Task: estimate the DFT-PBEsol result for GeSi3 (P-4m2) (-1.6% biaxial strain in the (001) plane).
Answer: bulk modulus B 96 GPa

Q: What does DFT-PBEsol give for Fe3Ag (Pm-3m)?
A: The bulk modulus B is 180 GPa.

Task: estimate the DFT-PBEsol result for InRbSe2 (No. 166).
Answer: bulk modulus B 39 GPa

Q: What does DFT-PBEsol give for WTiTaC3 (No. 107)?
A: The bulk modulus B is 331 GPa.

In the lab, MoB2 (R-3m) shows a bulk modulus of 296 GPa (powder, synchrotron XRD in diamond anvil cell).
Q: What does DFT-PBEsol give for MoB2 (No. 194)?
A: The bulk modulus B is 299 GPa.

Task: estimate the PET-OMAD-S (machine-learned potential) result for MoSrS4 (No. 88).
Answer: bulk modulus B 37 GPa

Task: estimate the PET-OMAD-S (machine-learned potential) result for GaIn2P3 (No. 119).
Answer: bulk modulus B 69 GPa

When InN (Fm-3m) is measured, the bulk modulus is 170 GPa (rocksalt).
Q: What does DFT-PBEsol give for rock-salt InN (Fm-3m)?
A: The bulk modulus B is 179 GPa.

In the lab, ZrC (cubic, Fm-3m) at ambient pressure shows a bulk modulus of 223 GPa (293 K, polycrystal average from single-crystal data).
Task: estimate the PET-OMAD-S (machine-learned potential) result for cubic ZrC (pressurized to 1.5 GPa).
Answer: bulk modulus B 229 GPa

Task: estimate the DFT-PBEsol result for WTa2CN2 (No. 187).
Answer: bulk modulus B 355 GPa

In the lab, Au (Fm-3m) shows a bulk modulus of 166 GPa (fcc).
Q: What does DFT (r2SCAN) give for fcc Au?
A: The bulk modulus B is 154 GPa.

Task: estimate the PET-MAD-S 1.6 (machine-learned potential) result for VMoN2 (Imm2).
Answer: bulk modulus B 278 GPa

Task: estimate the PET-OMAD-S (machine-learned potential) result for Zn2SrAs2 (No. 164) (lattice fixed to that of SrZn2Sb2).
Answer: bulk modulus B 22 GPa

Measurements on BaWO4 (I41/a) find a bulk modulus of 52 GPa (scheelite, 300 K, powder x-ray diffraction under pressure).
Task: estimate the PET-OMAD-S (machine-learned potential) result for scheelite-type BaWO4 (I41/a).
Answer: bulk modulus B 60 GPa

Q: What does DFT-PBEsol give for InAl2N3 (P3m1)?
A: The bulk modulus B is 173 GPa.

Q: What does PET-MAD-S 1.6 (machine-learned potential) give for NbZr2HfN4 (No. 187)?
A: The bulk modulus B is 238 GPa.

Q: What does DFT-PBEsol give for PdK2C2 (No. 164)?
A: The bulk modulus B is 38 GPa.

Measurements on AlBO3 (R-3c) find a bulk modulus of 207.2 GPa (synchrotron powder XRD in a diamond anvil cell at room temperature).
Task: estimate the DFT-PBEsol result for calcite-type AlBO3.
Answer: bulk modulus B 217 GPa

Task: estimate the PET-OMAD-S (machine-learned potential) result for Al2InP2As (No. 119).
Answer: bulk modulus B 71 GPa

Measurements on unstrained BP (cubic zinc-blende, F-43m) find a bulk modulus of 179 GPa (single crystal, 300 K, single-crystal synchrotron XRD in diamond anvil cell).
Task: estimate the DFT-PBEsol result for c-BP (+2% uniaxial strain parallel to [111]).
Answer: bulk modulus B 159 GPa

Q: What does rigid-ion Morse (force field) give for TiMg2SiO6 (No. 146)?
A: The bulk modulus B is 177 GPa.

Q: What does PET-OMAD-S (machine-learned potential) give for AlIn2Sb3 (No. 119)?
A: The bulk modulus B is 46 GPa.

Q: What does DFT-PBEsol give for CuAu-type In0.5Ga0.5P ((001) biaxial strain, ε = -1%)?
A: The bulk modulus B is 78 GPa.

In the lab, Li2S (Fm-3m) at ambient pressure shows a bulk modulus of 52 GPa.
Q: What does PET-OMAD-S (machine-learned potential) give for antifluorite Li2S (pressurized to 5 GPa)?
A: The bulk modulus B is 61 GPa.

Q: What does EAM (force field) give for Al2W3Ti3 (No. 155)?
A: The bulk modulus B is 180 GPa.

Task: estimate the DFT-PBEsol result for HfRuPdSi2 (I-4m2).
Answer: bulk modulus B 201 GPa

Measurements on AlN (wurtzite, P63mc) find a bulk modulus of 209.5 GPa (derived from measured elastic constants).
Q: What does DFT-PBEsol give for cubic AlN (No. 216)?
A: The bulk modulus B is 202 GPa.

Task: estimate the DFT (LDA) result for Zn2Na (No. 227).
Answer: bulk modulus B 50 GPa

Task: estimate the PET-OMAD-S (machine-learned potential) result for BeK4P2 (No. 166).
Answer: bulk modulus B 18 GPa

Task: estimate the DFT-PBEsol result for HfTi2CN2 (No. 139).
Answer: bulk modulus B 273 GPa

Q: What does DFT-PBEsol give for MoTiC (No. 119)?
A: The bulk modulus B is 212 GPa.

Q: What does DFT-PBEsol give for InAg2Mg (No. 225)?
A: The bulk modulus B is 83 GPa.